Computed values

PET-MAD-S 1.6+D3(BJ) (machine-learned potential) predicts that PoSe₂ (No. 12) has a bulk modulus of 26 GPa.
PET-OMat-S (machine-learned potential) gives Hf₂V₃Pt (No. 166) a frequency of the lowest Γ-point optical mode (negative values denote imaginary frequencies) of 110.2 1/cm.
DFT-PBEsol gives In₃AlSbP₃ (No. 25) (constrained to the In₃AlAsP₃ lattice) a frequency of the lowest Γ-point optical mode (negative values denote imaginary frequencies) of 52.53 1/cm.
When TiO2 (P42/mnm) is measured, the thermal conductivity is 8.4 W/(m K) (polycrystal, 300 K, sample density 4157 kg/m3). DFT (r2SCAN) gives titania(B) a frequency of the lowest Γ-point optical mode (negative values denote imaginary frequencies) of 126.3 1/cm, an isotropic average of the lattice thermal conductivity tensor at 300 K of 8.383 W/(m K) and a mean phonon thermal conductivity κph at 300 K, excluding phonon-isotope scattering of 8.404 W/(m K).
MGGAC predicts that rhombohedral KNbO3 (R3m) has a theoretical band gap of 2.89 eV.
DFT-PBEsol predicts that Pb₃Cd₂S₅ (No. 166) has a frequency of the lowest Γ-point optical mode (negative values denote imaginary frequencies) of 35.91 1/cm.
DFT-PBEsol predicts that HfV₃P₂ (No. 107) has a theoretical band gap of 0.00 eV.
DFT-PBEsol predicts that PtPb₂ (No. 225) has a frequency of the lowest Γ-point optical mode (negative values denote imaginary frequencies) of 95.39 1/cm.
DFT-PBEsol predicts that AlB₂N₂P (No. 119) (under uniaxial strain of +1.5% in the [001] direction) has an average volume per atom of 9.4 Å³ per atom.
MGGAC predicts that Ga₂AlPAs₂ (No. 44) (remark: doubtful) has an average electron effective mass of 0.36 m_0.
DFT (r2SCAN) gives Ta₂Ru₂RhCo₃ (No. 12) a density of electronic states g(E) within roughly 0.2 eV on either side of the Fermi level of 0.865 states/eV per atom.
DFT (LDA) predicts that Y₂AgSn (No. 225) has a frequency of the lowest Γ-point optical mode (negative values denote imaginary frequencies) of 72.54 1/cm.
vdW-DF-cx gives oxygen (O) (No. 63) (at 1.5 gigapascals) an average volume per atom of 10.8 Å³ per atom.
r2SCAN+D3(BJ)-ATM+SOC predicts that Al₂TeS₄ (No. 12) has an average electron effective mass of 0.48 m_0.
DFT (r2SCAN) predicts that tellurium (Te) (No. 152) (+3% [0001]/[1-100] shear strain) has a strain energy Es of 2.481 meV atom⁻¹ and a shearing stress (τ) of 0.726 GPa.
hybrid DFT (HSE06) predicts that CaAg₅ (No. 216) has a frequency of the lowest Γ-point optical mode (negative values denote imaginary frequencies) of 47.16 1/cm.
N12 predicts that Y₂ZrIr₃ (No. 164) has an average volume per atom of 18.8 Å³ per atom.
HSE12s gives LaCuSi3 (I4mm) a frequency of the lowest Γ-point optical mode (negative values denote imaginary frequencies) of 112.1 1/cm.
In experiments on Cl (Cmce) at ambient pressure, the volume is 27.89 Å³/atom (55 K, diffraction). BLYP+D3 predicts that chlorine (Cl) (No. 64) (at 2 gigapascals) has an average volume per atom of 24.7 Å³ per atom.
r2SCAN+SOC predicts that Sn₃Te₄ (No. 166) has a theoretical band gap of 0.00 eV.
TASK gives Mn4S3Se (Cm) (remark: not the ground state) a magnetic moment per atom of 2.50 μ_B/atom.
DD-r2SCANH predicts that Sc₂CaSnO₆ (No. 146) has a theoretical band gap of 6.46 eV.
SevenNet-l3i5 (machine-learned potential) gives LiZr₃ (No. 59) a frequency of the lowest Γ-point optical mode (negative values denote imaginary frequencies) of 42.47 1/cm.
DFT-PBEsol gives ordered Ga₀.₂₅Al₀.₇₅N (No. 156) (under uniaxial strain of -1.2% in the [0001] direction) an average volume per atom of 10.6 Å³ per atom.